(11-20) AlIn<sub>3</sub>P<sub>4</sub> surface in P3m1, 10.2 Å thick layer / HSE06@PBE / calculated direct band gap: 2.252 eV; vs measured: AlIn3P4 (alloy, P63mc): band gap 2.05 eV (nanostructure, 300 K, cathodoluminescence)